- Cs3Au2Br (Immm), at 2 GPa: r2SCAN meta-GGA mean atomic volume 42 Å^3/atom
- anti-K2NiF4-type Ca4As2O: r2SCAN meta-GGA mean atomic volume 23 Å^3/atom
- EuAs2O4I (P4/mmm): MACE-MPA-0 (machine-learned potential) mean atomic volume 16 Å^3/atom
- tetragonal intermetallic ZrRhAu2 (P4/mmm): HSE06 hybrid DFT mean atomic volume 17 Å^3/atom
- tetragonal Ba3SiSe5 (I4/mcm): MACE-MPA-0+D3(BJ) (machine-learned potential) mean atomic volume 30 Å^3/atom
- orthorhombic Hf2TiV3In2C2 (Fmmm): r2SCAN meta-GGA mean atomic volume 15 Å^3/atom
- MgAsO3 (R-3): DFT (PBEsol) mean atomic volume 11 Å^3/atom
- NiCu5 (P-6m2): r2SCAN meta-GGA mean atomic volume 11 Å^3/atom
- orthorhombic intermetallic NbMo5PtCu (Pmm2): DFT (PBEsol) mean atomic volume 15 Å^3/atom
- rhombohedral Cd2Zn2Se3Te (R3m): DFT-LDA mean atomic volume 26 Å^3/atom
- monoclinic Mg4GeTe3S2 (Cm): DFT (PBEsol) mean atomic volume 23 Å^3/atom
- YNb2Ge2 (I4/mmm): HSE06 hybrid DFT mean atomic volume 19 Å^3/atom
- tetragonal intermetallic Ag4Al (I4/m): DFT (PBEsol) mean atomic volume 16 Å^3/atom
- β-Ti3Au (Pm-3n): HISS+SOC mean atomic volume 16 Å^3/atom [experimental value: volume = 16.54 Å³/atom (diffraction)]
- cubic intermetallic Pt4Al7Sn (P-43m): r2SCAN-L mean atomic volume 18 Å^3/atom
- tetragonal Ge2STe (I-42d): DFT (PBEsol) mean atomic volume 24 Å^3/atom
- orthorhombic Cu2ZnPbS2Se2 (Fmm2): r2SCAN+SOC mean atomic volume 22 Å^3/atom
- trigonal TiZr3SSe7 (P3m1), under biaxial strain of -0.5% in the (0001) plane: rVV10 mean atomic volume 25 Å^3/atom
- Ti3Mg2 (R-3m): MACE-MPA-0 (machine-learned potential) mean atomic volume 19 Å^3/atom
- pyrite-type SnO2 (Pa-3), +0.5% uniaxial strain along [111]: N12 mean atomic volume 11 Å^3/atom [experimental value: unstrained SnO2 (P42/mnm): volume = 11.97 Å³/atom (diffraction)]
- monoclinic K3CrMo2O6 (potassium chromium molybdenum oxide) (C2/m): HSE06 hybrid DFT (remark: not the ground state; doubtful: the cell isn't fully relaxed) mean atomic volume 13 Å^3/atom
- orthorhombic Cu2CdPbS2Se2 (Fmm2): DFT-LDA mean atomic volume 22 Å^3/atom
- MgHg2Se2Te (Imm2): PET-OMat-S (machine-learned potential) mean atomic volume 32 Å^3/atom
- rhombohedral HfSn2Se6 (hafnium tin selenide) (R-3): HSE06+D3(BJ) mean atomic volume 25 Å^3/atom